Calculated properties

PBEsol predicts that the (11-22) facet of Ti2CrO6 in P-31m has a work function of 5.55 eV.

r2SCAN predicts that Ga3Co6Fe in P21/m has a volume of 11.6 Å³ per atom.

r2SCAN predicts that Ta2Sc2C3 in R-3m has a formation energy of -0.56 eV per atom.

r²SCAN+U gives Ti20CrBa7O36 in P1 a bulk modulus of 137 GPa.

r2SCAN predicts that CdNa2SiO4 in Pc has a volume of 13.7 Å³ per atom.

r²SCAN+rVV10, against HSE06's band edges predicts that nitrogen at an interstitial site in In3BiS4 in Cc has a defect's donor level, below the conduction-band bottom of 0.57 eV, a defect's acceptor level, above the valence-band top of 0.64 eV and a defect's deepest level, from the nearer band edge of 0.57 eV.

HSE06 gives kesterite copper zinc tin sulfide a volume of 20.2 Å³ per atom. Experimentally, it has a volume of 20.02 Å³/atom (293 K, diffraction).

r2SCAN gives PbZrO3 (lead zirconium oxide) in Amm2 an electronic permittivity by r2SCAN of 5.49. Experimentally, PbZrO3 (Pbam) has an electronic permittivity of 4.8.

LDA gives Hf3Co2Si3 in Cmcm (compare: mixture) a volume in LDA of 14.40 Å³ per atom, a formation energy in LDA of -0.930 eV per atom and a largest moment on an atom in LDA of 0.00 μB.

r²SCAN+rVV10 predicts that AgBi2S3Cl in P21/m has a density of 6.74 g/cm³, an energy above competing phases of -9 meV/atom and a cohesive energy of 3.25 eV/atom.

r2SCAN predicts that Cr2VC in Cmcm has a net magnetic moment of 0.00 μB per atom.

HSE06 gives Cu3Y7Te12 in P1 a calculated least direct gap of 1.77 eV and a calculated band gap with spin-orbit coupling of 0.71 eV.

r2SCAN gives the (01-15) facet of Co3Mg2Si in R-3m a surface energy of 1.91 J/m².

r2SCAN predicts that monoclinic lithium metazirconate in C2/c (spin-restricted) has a formation energy of -2.96 eV per atom. When Li2ZrO3 (C2/c) is measured, the formation enthalpy is -1760.2 kJ/mol (298.15 K).

r²SCAN+rVV10 gives CaNi2P2 in I4/mmm a density of 5.22 g/cm³, an energy above competing phases of -47 meV/atom, a cohesive energy of 4.77 eV/atom and a states at Fermi level of 0.40 per eV per atom.

HSE06 predicts that La3SbO7 in Cmcm has a calculated band gap of 4.71 eV.